CuVBr4 in P-1 / r2SCAN+U+rVV10 / volume: 24.9 Å³ per atom
Lu2NiIrO6 double perovskite / r2SCAN+U / volume: 11.0 Å³ per atom
tetragonal Lu2RhIn8 in P4/mmm / r2SCAN / volume: 22.8 Å³ per atom
LiGeIrO4 in Imma / r2SCAN / volume: 10.7 Å³ per atom
trigonal Tm2O2(CN2) in P-3m1 / r2SCAN / volume: 13.2 Å³ per atom
monoclinic Be6O3(BO3)2 in C2/c / r2SCAN / volume: 7.6 Å³ per atom
orthorhombic La6CoSi3 in Immm / r2SCAN / volume: 27.6 Å³ per atom
triclinic Mg4FeO5 in P-1 / r2SCAN+U / volume: 9.5 Å³ per atom
orthorhombic potassium metavanadate (KVO3) in Pbcm / PBE / volume: 16.8 Å³ per atom [observed: volume 15.87 Å³/atom (diffraction)]
orthorhombic Mn3Sb2Te in Cmcm / r2SCAN / volume: 22.8 Å³ per atom
BiMn3Te2 in R-3m / r2SCAN / volume: 24.4 Å³ per atom
scheelite-type strontium molybdate / r2SCAN+U / volume: 14.6 Å³ per atom [observed: volume 14.55 Å³/atom (diffraction)]
tetragonal BaRhSi in P4/nmm / PBE / volume: 28.3 Å³ per atom
tetragonal LiMgFeF6 in P42nm / PBE+U / volume: 11.4 Å³ per atom
Fe8Sn in R-3 / r2SCAN / volume: 12.6 Å³ per atom
calcite-type vanadium borate in R-3c / PBE / volume: 9.1 Å³ per atom [observed: volume 8.64 Å³/atom (diffraction)]